Ga2Al2PAs3 [Fmm2], +1.5% biaxial strain in the (001) plane, other dimensions held by DFT-PBEsol (remark: doubtful) → static k value 13.5
zircon-type lutetium(III) phosphate [I4_1/amd] by BEEF-vdW → cell volume per atom 11.9 Å^3/atom; vs measured: volume = 11.44 Å³/atom (298 K, diffraction)
CoNiCuAl2 [P3m1] by AM05 → formation energy from the elements -0.26 eV atom⁻¹
Ru3AgCu2 [P4/mmm] by DFT-HSE06 (remark: without LO-TO splitting) → highest Γ-point phonon frequency 244 cm⁻¹
ordered Ti0.25Hf0.25Zr0.5 [P4/mmm] by DFT-r2SCAN → phonon resistivity ρph perpendicular to c at T = 300 K 41.78 μΩ cm, 300 K lattice-scattering resistivity along c 43.62 μΩ cm, dimensionless electron–phonon coupling λel-ph 1.279, electronic mean free path ℓ at 300 K 1.753 nm
V2Rh3 [Immm], at 4 GPa by DFT-r2SCAN → longest V–neighbour distance in the first coordination sphere 2.919 angstrom, volume change -1.527 %
RbCaSbCl6 [P312] by r2SCAN+D3(BJ) (remark: doubtful: it includes the strain energy of another functional's geometry) → formation energy from the elements -1.92 eV atom⁻¹
Sc2Se3 [R-3] by DFT-PBEsol → B0 52 GPa
Mo4Cr [I4/m] by DFT-r2SCAN → cell volume per atom 14.8 Å^3/atom
Ag4Al3 [Immm], +2% biaxial strain in the (001) plane by DFT-r2SCAN (remark: without LO-TO splitting) → highest Γ-point phonon frequency 287 cm⁻¹
6H-carborundum [P6_3mc], at 5 GPa by PBEsol+D3(BJ) → calculated direct band gap 3.096 eV; vs measured: SiC (cubic, F-43m) at ambient pressure: smallest direct gap = 6.0 eV (300 K)
Mg2Ga3 [R-3m] by PET-OMat-S (machine-learned potential) → formation energy from the elements -0.07 eV atom⁻¹
Na2CdSTe [P3m1], +3.38% shear strain between [1-100] and [0001] by DFT-HSE06 → calculated direct band gap 2.161 eV, strain energy 1.237 meV/atom, τ 0.445 GPa
Hf3NbN3 [R3m] by DFT-HSE06 → formation energy from the elements -1.33 eV atom⁻¹
Mg3Y3RhSi2 [P-62m] by optB88-vdW → N(E) within ~0.2 eV of EF 0.516 states/eV per atom
Mg2Zn3HgO6 [C2] by PBEsol+D3(BJ) → cell volume per atom 10.2 Å^3/atom
CaZn2Al [R-3m], on the lattice of CaCu2Al by HSE12 → calculated band gap Eg 0.00 eV
Ba2SrS3 [P-3m1] by optB88-vdW → hole effective mass (harmonic mean over directions) 0.576 m_0
TiAl2 [Cmcm] by DFT-r2SCAN → dimensionless electron–phonon coupling λel-ph 0.469, electronic mean free path ℓ at 300 K 4.856 nm
LuIr [P6_3/mmc], +2.4% uniaxial strain along [0001] by AM05 → N(E) within ~0.2 eV of EF 0.933 states/eV per atom, mean Fermi speed 3.495 10⁵ m/s, strain energy 3.890 meV/atom, uniaxial stress (+ tensile, − compressive) 2.108 GPa
YSc2In2N5 [R-3m], -0.75% biaxial strain in the (0001) plane by DFT-r2SCAN → ε⊥ (normal to the (0001) plane) 0.395 %
Rb2Na2SeTe [P4mm] by PET-OMat-S (machine-learned potential) → lowest optical phonon frequency at Γ (imaginary shown as negative) 51.19 cm⁻¹
HfZrCN [I4_1md] by PET-MAD-S 1.6 (machine-learned potential) → shear modulus (VRH average) 161.2 GPa, isotropic Young's modulus in the Voigt–Reuss–Hill (VRH) scheme 384.3 GPa, elastic tensor component C11 493.7 GPa, elastic tensor component C12 72.47 GPa, elastic tensor component C13 67.75 GPa, elastic tensor component C33 468.5 GPa
Ba4MgSe5 [R-3m] by DFT-r2SCAN (remark: without LO-TO splitting) → highest Γ-point phonon frequency 237 cm⁻¹
Ti3S3Se2Te [P3m1] by DFT-HSE06 → calculated band gap Eg 0.00 eV
Mg4AlSn [P4/mmm] by vdW-DF2 → lowest optical phonon frequency at Γ (imaginary shown as negative) 84.95 cm⁻¹
Zn2HfSiO6 [R3] by r2SCAN+D3(BJ)-ATM → hole effective mass (harmonic mean over directions) 3.008 m_0
HgAl2 [Fm-3m], on the lattice of AuAl2 by DFT-PBEsol → lowest optical phonon frequency at Γ (imaginary shown as negative) 250.7 cm⁻¹
Ca2PdCu [Fm-3m] by DFT-r2SCAN → intrinsic resistivity at 300 K 13.1 μΩ cm
YRh2Zn3 [P6/mmm] by DFT-PBEsol (remark: without LO-TO splitting) → highest Γ-point phonon frequency 268 cm⁻¹
In3Ga4NAs6 [Cm] by PET-OMat-S (machine-learned potential) → elastic Debye temperature θD 289.7 K
LiPtGa [P6_3/mmc] by DFT-HSE06 → lowest optical phonon frequency at Γ (imaginary shown as negative) -65.34 cm⁻¹